LDA predicts that PdAl2 (Fm-3m) has a volume of 16.7 Å³ per atom.
r²SCAN gives Hf3B2 (P4/mbm) a volume of 14.5 Å³ per atom.
r2SCAN+D3(BJ) predicts that HfZrTiSe6 (Cm) has a volume of 24.2 Å³ per atom.
In the lab, C7H6ClNO4S (P-1) shows a volume of 11.39 Å³/atom (298 K, diffraction). PET-OMat-S+D3(BJ) (machine-learned potential) predicts that C7H6ClNO4S (P-1) has a volume of 10.9 Å³ per atom.
GGA-PBEsol predicts that ScCuGe (P63/mmc) has a volume of 16.0 Å³ per atom.
HSE gives NiWSe4 (P2/c) ([100] axis strained uniaxially by +1.5%) a volume of 18.8 Å³ per atom.
MACE-MPA-0 (machine-learned potential) predicts that Hf3Mo2C2N3 (R3m) has a volume of 11.3 Å³ per atom.
OFR2 gives ZnY2Pd3 (P4/mmm) a volume of 18.6 Å³ per atom.
HSE gives Li2Ba2BiSb (Imma) (+1% biaxial strain parallel to (001)) a volume of 32.1 Å³ per atom.
As measured, TaS2 (P63/mmc) has a volume of 19.18 Å³/atom (diffraction). rev-vdW-DF2 predicts that 2H-TaS2 (P63/mmc) has a volume of 19.5 Å³ per atom.
GGA-PBEsol gives La2Au2CuPt3 (Cm) (+1.2% biaxial strain in the (001) plane) a volume of 19.9 Å³ per atom.
LDA predicts that AlB3N3P (P-6m2) has a volume of 13.1 Å³ per atom.
PET-OMat-S (machine-learned potential) predicts that Cu3Pb (Pmmn) has a volume of 16.1 Å³ per atom.
r²SCAN predicts that Na4GaBr5 (C2/m) has a volume of 27.2 Å³ per atom.
GGA-PBEsol predicts that zinc-blende SiSn has a volume of 26.9 Å³ per atom.
MACE-MPA-0 (machine-learned potential) gives TaCo6Cu (P4/mmm) ([001] axis strained uniaxially by +3%) a volume of 11.8 Å³ per atom.
SevenNet-l3i5 (machine-learned potential) predicts that Pb4SeSTe2 (I-4) has a volume of 44.0 Å³ per atom.
GGA-PBEsol predicts that Zr3Ti3CN2 (P31m) has a volume of 14.3 Å³ per atom.
GGA-PBEsol predicts that Ir4CuNi3 (Amm2) has a volume of 12.6 Å³ per atom.
r²SCAN gives Ba2Y2O4IBr (P4mm) a volume of 23.4 Å³ per atom.
GGA-PBEsol predicts that VSe2 (P4_2/mnm) has a volume of 19.6 Å³ per atom.
In experiments on ZnTe (F-43m), the volume is 28.22 Å³/atom (diffraction). LDA predicts that ZnTe (P-3m1) has a volume of 25.2 Å³ per atom.
AM05 gives NaPbRhH6 (F-43m) a volume of 11.1 Å³ per atom.
SOGGA11 predicts that MgScGa6 (P4/mmm) has a volume of 18.7 Å³ per atom.
MS-PBEl gives Mg3Y4Sn (R-3m) a volume of 27.2 Å³ per atom.
HSE gives Mg3Hg2STe4 (R3m) a volume of 32.1 Å³ per atom.
r²SCAN gives In4N2AsSb (P-4m2) a volume of 22.7 Å³ per atom.
HSE12s predicts that Fe3CoSi4 (R3) (remark: doubtful) has a volume of 12.0 Å³ per atom.
GGA-PBEsol predicts that LaYSn2Sb2O12 (P31m) (+0.75% biaxial strain parallel to (0001)) has a volume of 13.9 Å³ per atom.
GGA-PBEsol predicts that Sc8C2N2Se3S (C2/m) (-1.5% biaxial strain in the (001) plane) has a volume of 14.8 Å³ per atom.
GGA-PBEsol predicts that FeRu2 (I4/mmm) has a volume of 12.5 Å³ per atom.
r²SCAN gives Fe5Pt6Ni (Cmmm) a volume of 13.8 Å³ per atom.